First-principles data

We ran BLYP+D3(BJ) on ordered Mg<sub>0.2</sub>Hg<sub>0.8</sub>Te (space group I-4m2) and found that its computed electronic band gap is 0.22 eV.
We ran r²SCAN on AgScSe<sub>2</sub> (space group C2/m) and found that its formation energy is -1.27 eV atom⁻¹.
We ran r²SCAN on Pt<sub>9</sub>FeMn<sub>2</sub> (space group P-3m1) and found that its transverse wave speed c<sub>T</sub> in a polycrystalline solid is 2.294 km s⁻¹ and its elastic-constant Debye temperature T<sub>D</sub> is 311.2 K.
When GaScCa (space group P6<sub>3</sub>/mmc) is calculated with LDA, the electronic density of states near the Fermi level (within about 0.2 eV) is 0.262 states/eV per atom.
When BePbZnCdS4 (space group I-4) is calculated with WC, the computed electronic band gap is 0.91 eV.
When Ru<sub>2</sub>LaSiAs (space group I4mm) ((001) biaxial strain, ε = -0.5%) is calculated with r²SCAN (remark: without LO-TO splitting), the ω<sub>max</sub>(Γ) is 378 cm-1.
When B1 baria (uniaxially strained by +1.6% along [001]) is calculated with rev-vdW-DF2, the computed minimum direct band gap is 2.018 eV. As measured, unstrained BaO (NaCl type, Fm-3m) has a smallest direct gap of 3.98 eV (single crystal, 2 K, direct gap at X point).
When AlNiAs (space group F-43m) is calculated with PET-OMat-S (machine-learned potential), the bulk elastic modulus is 116 GPa.
We ran PBEsol on yttrium vanadate (space group I4<sub>1</sub>/amd) (uniaxially strained by +1% along [001]) and found that its lowest Γ-point phonon frequency excluding acoustic modes (imaginary reported as negative) is 90.35 cm-1, its average κ<sub>L</sub> at 300 K is 7.178 W m⁻¹ K⁻¹, its lattice thermal conductivity κ<sub>⊥</sub> (normal to c) at 300 K is 6.321 W m⁻¹ K⁻¹, its κ<sub>L</sub> along the c axis at 300 K is 8.893 W m⁻¹ K⁻¹ and its isotopically pure lattice thermal conductivity κ<sub>pure</sub> at 300 K, averaged over x, y and z is 7.186 W m⁻¹ K⁻¹. As measured, YVO4 (I41/amd) has a thermal conductivity of 7 W/(m K) (single crystal, along a, undoped, approximate literature average). As measured, unstrained YVO4 (I41/amd) has a thermal conductivity of 8.9 W/(m K) (in the basal plane, 295 K, quasi-one-dimensional flash method) and a thermal conductivity of 12.1 W/(m K) (along c, 295 K, quasi-one-dimensional flash method).
When Al<sub>5</sub>RhMoNb (space group Pmm2) is calculated with MACE-MPA-0 (machine-learned potential), the Voigt–Reuss–Hill shear modulus is 60.97 GPa, the E<sub>VRH</sub> is 161.7 GPa, the Hill-averaged Poisson ratio is 0.326, the polycrystalline longitudinal elastic wave velocity v<sub>l</sub> is 6.343 km s⁻¹, the transverse wave speed c<sub>T</sub> in a polycrystalline solid is 3.222 km s⁻¹ and the elastic-constant Debye temperature T<sub>D</sub> is 435.2 K.
When ZnCuSb (space group Cmcm) is calculated with LDA, the computed electronic band gap is 0.00 eV.
When BiAlCl<sub>6</sub> (space group P312) is calculated with mTASK, the computed minimum direct band gap is 5.213 eV.
When La2W4Pb2SiGeC2 (space group I4mm) is calculated with MACE-MPA-0 (machine-learned potential), the bulk elastic modulus is 152 GPa.
We ran PET-OMat-S+D3(BJ) (machine-learned potential) on In<sub>2</sub>CuSbSe<sub>2</sub> (space group I-4m2) and found that its volume is 27.7 Å3/atom.
We ran r²SCAN on Ca2Cd3ZnO6 (space group C2) and found that its formation energy is -1.77 eV atom⁻¹.
When InLiNa<sub>4</sub>O<sub>4</sub> (space group C2) is calculated with DD-r²SCANH+SOC, the computed electronic band gap is 3.53 eV.
We ran PBE0-1/3 on GaInNa<sub>2</sub>Se<sub>4</sub> (space group I-4) (under 1 GPa pressure) (remark: without LO-TO splitting) and found that its ω<sub>max</sub>(Γ) is 263 cm-1.
We ran HSE06 on KLaBaF6 (space group P3) and found that its volume is 16.7 Å3/atom.
We ran HSE06 on copper germanium sulphide (space group Imm2) (remark: doubtful: it includes the strain energy of another functional's geometry) and found that its formation energy is -0.43 eV atom⁻¹. In experiments on Cu2GeS3 (Cc), the formation enthalpy is -213.7 kJ/mol (298 K, EMF).
We ran BEEF-vdW on SrPt2Ag3 (space group P6/mmm) (remark: without LO-TO splitting) and found that its ω<sub>max</sub>(Γ) is 209 cm-1.
We ran HSE06 on Sr2AuSb (space group Fm-3m) and found that its computed minimum direct band gap is 0.971 eV.
We ran r²SCAN on HgBe3S2Se2 (space group Pmm2) (+1.6% biaxial strain in the (001) plane, other dimensions held) and found that its energy difference ΔE with respect to the unstrained lattice is 4.808 meV atom⁻¹ and its average in-plane normal stress (+ tensile, − compressive) is 2.542 GPa.
We ran PET-OMAD-S (machine-learned potential) on Na2ZrSe3 (space group C2/m) and found that its volume is 23.5 Å3/atom. In experiments on it, the volume is 23.81 Å³/atom (diffraction).
We ran r²SCAN on TiSi<sub>5</sub>Mo<sub>2</sub>Ru<sub>4</sub> (space group I4/mmm) and found that its formation energy is -0.55 eV atom⁻¹.